Simulation summary

At the vdW-DF-cx level, BiCuOSe [P4/nmm] shows a theoretical smallest direct band-gap energy Eg,dir of 0.43 eV. At the r²SCAN level, CuMnO₂ (copper manganese oxide) [#12] shows a V/N of 11.5 Å^3/atom. As measured, it has a volume of 11.38 Å³/atom (diffraction). According to r2SCANh, CoPS3 [C2/m] has a ΔHf of -0.49 eV/atom. At the r²SCAN level, chalcocyanite (CuSO₄) shows a V/N of 11.3 Å^3/atom. Experiment gives it a volume of 11.36 Å³/atom (diffraction). At the GGA-PBE level, Eu₃S₄ (europium sulfide) [#220] shows a V/N of 22.5 Å^3/atom. In experiments on it, the volume is 22.14 Å³/atom (diffraction). At the HSE level, Lu₅Si₃ (lutetium silicide) [#193] shows a V/N of 22.6 Å^3/atom. When it is measured, the volume is 22.35 Å³/atom (diffraction). According to HSE06+D3, spinel ZnGa₂O₄ [#227] (remark: without LO-TO splitting) has a maximum zone-center phonon frequency (no LO-TO splitting) of 735 cm^-1. Experiment gives it a highest zone-centre phonon of 714 cm⁻¹ (Raman). At the HSE level, BaTm₂ZnO₅ (barium thulium zinc oxide) [#62] (remark: of the electrons alone, at long wavelengths) shows a refractive index n of 1.99 and a double refraction of 0.0124. According to vdW-DF2, CsH2PO4 [P21/m] has a sound velocity, longitudinal of 3.43 km s⁻¹, a transverse sound velocity of 1.79 km s⁻¹ and a Debye temperature of 232 K. At the HSE level, CaGa2O4 [Pna21] shows a ΔHf of -2.32 eV/atom. According to HSE06+D3, ferroelectric LiTaO₃ [#161] has a ΔHf of -2.82 eV/atom. Measurements on LiTaO3 (R3c) find a formation enthalpy of -1419.2 kJ/mol, or -2.9418 eV/atom (hexagonal, 298 K). At the vdW-DF3-opt2 level, the Pt-Hg compound PtHg₂ [#123] shows a cell parameter a of 4.765 Å and a c lattice constant of 2.963 Å. Experiment gives PtHg2 (P4/mmm) a = 4.68, c = 2.91 Å.